Computed values

BSi2As (I-42d, #122) by MACE-MPA-0 (machine-learned potential) -> volume 16.1 Å^3/atom
Ba2SiS4 (Ama2, #40) by r2SCAN-L -> volume 28.2 Å^3/atom
GeSi2 (P3m1, #156), +2.4% uniaxial strain parallel to [0001] by PBEsol -> volume 21.2 Å^3/atom
ordered Sn0.25Si0.75 (P-4m2, #115), at p = 1 GPa by r2SCAN -> volume 23.1 Å^3/atom
Ta3W2 (R-3m, #166) by HSE06 -> volume 17.0 Å^3/atom
Zr2IClBr4 (Pm, #6) by rVV10 -> volume 31.6 Å^3/atom
Ca3Al2As4 (C2/c), -2.4% biaxial strain in the (010) plane by HSE06 -> volume 23.4 Å^3/atom
wurtzite CdS (P63mc, #186), +1% uniaxial strain parallel to [1-100] by PET-OMat-S (machine-learned potential) -> volume 26.3 Å^3/atom; vs observed: unstrained CdS (P63mc): volume = 25.12 Å³/atom (diffraction)
NiPtSn2 (P-3m1, #164) by HSEsol -> volume 18.0 Å^3/atom
Ni4Zn3Al (I4/mmm, #139) by LDA -> volume 11.2 Å^3/atom
Cu2ZrBi2 (P-3m1) by WC -> volume 22.6 Å^3/atom
Cs2SrMgBi2 (P-4m2, #115) by HSE06 -> volume 44.4 Å^3/atom